When TiNiPtAl (F-43m) is calculated with DFT (r2SCAN), the volume is 13.9 Å³/atom.
When Hf2Zr2CN3 (P-3m1) is calculated with DFT-PBEsol, the volume is 11.8 Å³/atom.
When Rb2CdF2I2 (I4/mmm) is calculated with SevenNet-0+D3(BJ) (machine-learned potential), the volume is 28.6 Å³/atom.
We ran PET-OMat-S+D3(BJ) (machine-learned potential) on CdP2 (cadmium diphosphide) (Pna2_1) (-1% uniaxial strain along [010]) and found that its volume is 22.9 Å³/atom. In experiments on unstrained CdP2 (Pna21), the volume is 23.07 Å³/atom (diffraction).
We ran DFT (r2SCAN) on ordered Mg0.5Hg0.5S0.25Se0.75 (P3m1) (-2% biaxial strain in the (10-10) plane) and found that its volume is 26.5 Å³/atom.
We ran hybrid DFT (HSE06) on ordered Ba0.5Sr0.5In2O4 (Pm) and found that its volume is 15.2 Å³/atom.
We ran DFT-PBEsol on TaZrC2 (Pmmn) and found that its volume is 11.8 Å³/atom.
We ran MACE-MPA-0 (machine-learned potential) on NaLi2Se9 (Imm2) and found that its volume is 25.9 Å³/atom.
When WNi2Pd2 (Cm) is calculated with r2SCAN+rVV10, the volume is 13.0 Å³/atom.
We ran vdW-DF3-opt1 on AlPGeS (P3m1) and found that its volume is 21.8 Å³/atom.
When SiGeTe2I2 (P-1) is calculated with rVV10 (remark: doubtful: it relaxed to a cell whose proportions differ from the given one's by over 8%), the volume is 36.4 Å³/atom.
When Al2BP3 (Imm2) (+1.5% biaxial strain in the (001) plane) is calculated with DFT (LDA), the volume is 17.2 Å³/atom.
When MgGe5 (P-62m) is calculated with DFT (r2SCAN), the volume is 18.7 Å³/atom.
We ran AM05 on Li2O (Fm-3m) (+2.4% biaxial strain in the (110) plane) and found that its volume is 8.5 Å³/atom. Measurements on unstrained Li2O (Fm-3m) find a volume of 8.19 Å³/atom (diffraction).
When VRuF6 (R-3) is calculated with DFT (r2SCAN), the volume is 12.2 Å³/atom.
When Ba2Al3Si (P-6m2) is calculated with HISS+SOC, the volume is 29.4 Å³/atom.